DFT results

Fe2CoNi [P-6m2] was studied in MEAM (force field) (remark: without LO-TO splitting), where its top zone-centre optical mode equals 297 1/cm.
Within DFT-LDA, AlAsLaP [P3m1] (remark: without LO-TO splitting) is found to have a top zone-centre optical mode of 336 1/cm.
Cl2Sr [Pnnm] was studied in DFT (PBEsol) (remark: without LO-TO splitting), where its top zone-centre optical mode equals 230 1/cm.
Within MACE-MPA-0 (machine-learned potential), NiSi2Zr [P4/mmm] (remark: without LO-TO splitting) is found to have a top zone-centre optical mode of 309 1/cm.
Within MACE-MPA-0 (machine-learned potential), a nanosheet of Se2Ta (remark: without LO-TO splitting) is found to have a top zone-centre optical mode of 247 1/cm.
BIn3N4 [Pm] was studied in PET-MAD-S 1.6 (machine-learned potential) (remark: without LO-TO splitting), where its top zone-centre optical mode equals 1047 1/cm.
Within rev-vdW-DF2, h-BN (+3% uniaxial strain along [11-20]) (remark: without LO-TO splitting) is found to have a top zone-centre optical mode of 1308 1/cm. In the lab, unstrained BN (hexagonal, P63/mmc) shows a highest zone-centre phonon of 1370 cm⁻¹ (Lorentz oscillator parameters from literature infrared data).
α-GeTe (-1.5% biaxial strain in the (0001) plane) was studied in WC (remark: without LO-TO splitting), where its top zone-centre optical mode equals 126 1/cm. When unstrained GeTe (rhombohedral ferroelectric, R3m) is measured, the highest zone-centre phonon is 127 cm⁻¹ (Raman scattering).
Within DFT (PBE), ordered InP0.5Sb0.5 [P3m1] (+1.5% uniaxial strain along [0001]) (remark: without LO-TO splitting) is found to have a top zone-centre optical mode of 271 1/cm.
Within GFN1-xTB (tight binding), Ge5Si [P3m1] (+2.25% biaxial strain in the (11-20) plane, other dimensions held) (remark: without LO-TO splitting) is found to have a top zone-centre optical mode of 289 1/cm.
Within PBE+D3(BJ), S2Ta [P-3m1] (on the lattice of HfS2) (remark: without LO-TO splitting) is found to have a top zone-centre optical mode of 335 1/cm. Experimentally, unstrained S2Ta (2H, P63/mmc) has a highest zone-centre phonon of 400 cm⁻¹ (Raman spectroscopy).
AgIn2Li [F-43m] was studied in PET-MAD-S 1.6 (machine-learned potential) (remark: without LO-TO splitting), where its top zone-centre optical mode equals 234 1/cm.
Within PET-OMat-S (machine-learned potential), Ta6W [Fmmm] (remark: without LO-TO splitting) is found to have a top zone-centre optical mode of 161 1/cm.
AlB4Ta [Pmmm] was studied in DFT (PBE) (remark: without LO-TO splitting), where its top zone-centre optical mode equals 958 1/cm.
Within rev-vdW-DF2, MoRu [P-6m2] (at 2.5 GPa) (remark: without LO-TO splitting) is found to have a top zone-centre optical mode of 172 1/cm.
Within EAM (force field), FePtPdNi [Pmmm] (remark: without LO-TO splitting) is found to have a top zone-centre optical mode of 254 1/cm.
Within MS2, a nanosheet of BiBrInP (+4% biaxial strain in its plane) (remark: without LO-TO splitting) is found to have a top zone-centre optical mode of 242 1/cm.
Within DFT (PBEsol), Li2O4W [Fd-3m] (remark: without LO-TO splitting) is found to have a top zone-centre optical mode of 925 1/cm.
ordered NiGe0.25Si0.75 [Pm] was studied in PET-OMat-S (machine-learned potential) (remark: without LO-TO splitting), where its top zone-centre optical mode equals 393 1/cm.
D022 Al3Nb was studied in DFT (PBEsol) (remark: without LO-TO splitting), where its top zone-centre optical mode equals 360 1/cm.
AsBaLi [P-6m2] (+1.2% biaxial strain in the (0001) plane) was studied in DFT (PBEsol) (remark: without LO-TO splitting), where its top zone-centre optical mode equals 343 1/cm.
wurtzite GaP [P63mc] was studied in BLYP+D3 (remark: without LO-TO splitting), where its top zone-centre optical mode equals 366 1/cm. Experiment gives GaP (F-43m) a highest zone-centre phonon of 366 cm⁻¹ (300 K, infrared reflectivity).
Within PET-MAD-S 1.6+D3(BJ) (machine-learned potential), AgAl2F8K [Cmmm] (remark: without LO-TO splitting) is found to have a top zone-centre optical mode of 678 1/cm.
Within MACE-MPA-0 (machine-learned potential), HfNi6V [P-6m2] (remark: without LO-TO splitting) is found to have a top zone-centre optical mode of 247 1/cm.
B31 NiSi (+2.4% uniaxial strain along [001], other dimensions held) was studied in r2SCAN meta-GGA (remark: without LO-TO splitting), where its top zone-centre optical mode equals 402 1/cm. Measurements on NiSi (Pnma) find a highest zone-centre phonon of 398 cm⁻¹ (film, Raman scattering at room temperature).
Within MACE-MPA-0 (machine-learned potential), SbAlPAs [P3m1] (remark: doubtful: it relaxed to a cell whose proportions differ from the given one's by over 8%; without LO-TO splitting) is found to have a top zone-centre optical mode of 454 1/cm.
Within optB88-vdW, zinc-blende FeN [F-43m] (remark: without LO-TO splitting) is found to have a top zone-centre optical mode of 639 1/cm.
Within DFT-LDA, Si5Sn [P3m1] (+2.4% biaxial strain in the (0001) plane) (remark: without LO-TO splitting) is found to have a top zone-centre optical mode of 489 1/cm.
Within DFT (PBEsol), Cr3InN [Pm-3m] (remark: without LO-TO splitting) is found to have a top zone-centre optical mode of 591 1/cm.
Within r2SCAN meta-GGA, Al3C3Sc [P63/mmc] (-0.5% uniaxial strain along [0001]) (remark: without LO-TO splitting) is found to have a top zone-centre optical mode of 850 1/cm.
Within DFT (PBE), NbSi [Cmmm] (remark: without LO-TO splitting) is found to have a top zone-centre optical mode of 394 1/cm.
Within DFT (PBE), ordered Sn0.5Si0.5O2 [P-421m] (on the lattice of SnGeO4) (remark: without LO-TO splitting) is found to have a top zone-centre optical mode of 719 1/cm.